Computed values

Task: estimate the HISS result for magnesium dibromide (MgBr₂) [I4̄2d, no. 122] (at the lattice parameters of MgCl₂).
Answer: calculated bandgap energy 6.0 eV
As measured, unstrained MgBr2 (P-3m1) has a band gap of 8.2 eV.

Q: What does PBEsol give for NaTlSeS₂ [Cc, no. 9]?
A: The D_calc is 4.793 g/cm3, the average nearest-neighbor distance ⟨dNN⟩ is 2.452 Å, the unit cell dimension a is 10.21 Å, the unit-cell edge length b is 7.178 Å, the lattice parameter c is 8.580 Å and the lattice angle β of the conventional cell is 125.3 deg.

Q: What does PBEsol give for LaPdSb [F4̄3m, no. 216] (at the lattice parameters of ErPdSb)?
A: The average nearest-neighbor distance ⟨dNN⟩ is 2.820 Å and the average of the 4 shortest interatomic distances from the La site is 2.820 Å.

Task: estimate the r²SCAN result for Cs₂CdS₂ [Ibam, no. 72] ((010) plane strained biaxially by -1.6%).
Answer: wavenumber of the lowest-lying optical phonon at the Brillouin zone centre (negative if imaginary) 40.31 cm^-1, ε∞ (isotropic average) 3.796 and orientationally averaged refractive index in the long-wavelength limit 1.948

Task: estimate the PBEsol result for Au₄Al₃ [Immm, no. 71] (at the lattice parameters of Pd₄Al₃) (remark: without LO-TO splitting).
Answer: top zone-centre optical mode 372 cm^-1

Task: estimate the r²SCAN result for CsNaHgSe2 [I-4m2] (remark: without LO-TO splitting).
Answer: top zone-centre optical mode 228 cm^-1

Q: What does SevenNet-l3i5 (machine-learned potential) give for LuScGe2O7 [C2]?
A: The formation enthalpy is -2.6 eV per atom.

Q: What does PBEsol+D3(BJ) give for ordered GaTe₀.₅S₀.₅ [P6₃mc, no. 186] ((0001) plane strained biaxially by +2.4%)?
A: The cell volume per atom is 26 Å^3/atom.

Task: estimate the r2SCAN+D3(BJ) result for YBiS₂Se [P2/m, no. 10].
Answer: maximum zone-centre vibrational frequency of the computational cell 272.4 cm^-1 and formation energy referenced to the R3̄m phases of Bi₂S₂Se and Y₂S₂Se 7.217 meV atom⁻¹

Task: estimate the PBEsol result for Tl₂NbIO₆ [R3m, no. 160].
Answer: orientationally averaged effective hole mass (harmonic average) 0.670 m0, C11 107.2 GPa, C12 46.22 GPa, C13 27.28 GPa, C33 89.99 GPa and C44 12.71 GPa

Task: estimate the LDA result for ordered PbSe₀.₅S₀.₂₅Te₀.₂₅ [Cm, no. 8] (remark: doubtful: it includes the strain energy of another functional's geometry).
Answer: formation enthalpy -0.5 eV per atom

Q: What does WC give for ordered AlTlS₀.₅Se₁.₅ [P3m1, no. 156] ((0001) plane strained biaxially by -2%)?
A: The cell volume per atom is 22 Å^3/atom.

Task: estimate the Stillinger-Weber (force field) result for ordered Cd₀.₆Zn₀.₄S₀.₈Te₀.₂ [Imm2, no. 44].
Answer: G_VRH 34.50 GPa, E_VRH 89.29 GPa, maximum zone-centre vibrational frequency of the computational cell 446.3 cm^-1, Poisson's ratio (Hill) 0.294, polycrystalline longitudinal elastic wave velocity vl 4.891 km/s and S-wave velocity of the polycrystalline material 2.642 km/s

Task: estimate the r²SCAN result for Ti₅W [P1̄, no. 2].
Answer: wavenumber of the lowest-lying optical phonon at the Brillouin zone centre (negative if imaginary) 115.0 cm^-1

Task: estimate the PBEsol result for ordered CsYS₁.₅Te₀.₅ [P3m1, no. 156] ((0001) plane strained biaxially by -3%).
Answer: wavenumber of the lowest-lying optical phonon at the Brillouin zone centre (negative if imaginary) 40.28 cm^-1

Q: What does r²SCAN give for HgTa₂O₆ [Imm2, no. 44]?
A: The formation enthalpy is -2.5 eV per atom.

Task: estimate the CHGNet 0.3.0 (machine-learned potential) result for ordered Pd₂In₀.₅Ga₀.₅Al₂ [C2/m, no. 12] (remark: doubtful: it relaxed to a cell whose proportions differ from the given one's by over 8%; without LO-TO splitting).
Answer: top zone-centre optical mode 261 cm^-1

Task: estimate the MS-PBEl result for RbKIn2PbSn [Imm2] (remark: doubtful).
Answer: near-Fermi-level density of states (DOS, window half-width ≈ 0.4 eV) 0.277 states/eV per atom

Q: What does r²SCAN give for Cu2GeS2Se [Imm2] (on the lattice of Cu2SiS2Se)?
A: The average nearest-neighbor distance ⟨dNN⟩ is 2.249 Å and the average of the 4 shortest interatomic distances from the Ge site is 2.316 Å.

Q: What does LDA give for SrCa2S3 [P-3m1]?
A: The calculated lowest direct band-gap energy E_dir is 2.766 eV.

Q: What does PET-MAD-S 1.6 (machine-learned potential) give for Au₂Si [Cmcm, no. 63]?
A: The cell volume per atom is 19 Å^3/atom.

Q: What does PBEsol give for In5N2As3 [I-4m2]?
A: The bulk modulus is 77 GPa.

Q: What does PBEsol give for alpha-titanium (-2.4% uniaxial strain parallel to [11̄00])?
A: The near-Fermi-level density of states (DOS, window half-width ≈ 0.2 eV) is 1.149 states/eV per atom, the average vF is 2.673 10⁵ m/s, the free-carrier plasma energy averaged over all directions is 3.945 eV, the product of resistivity and electron mean free path, averaged over directions is 11.03 10⁻¹⁶ Ω m², the E(ε) − E(0) is 4.658 meV atom⁻¹ and the σ (uniaxial, tension positive) is -3.260 GPa.
As measured, unstrained Ti (P63/mmc) has a plasma energy of 2.52 eV (Drude fit by eye to infrared optical constants).

Q: What does r2SCAN+D3(BJ) give for LiSeO₃F [C2/m, no. 12] (at the lattice parameters of LiSO₃F) (remark: without LO-TO splitting)?
A: The top zone-centre optical mode is 1021 cm^-1.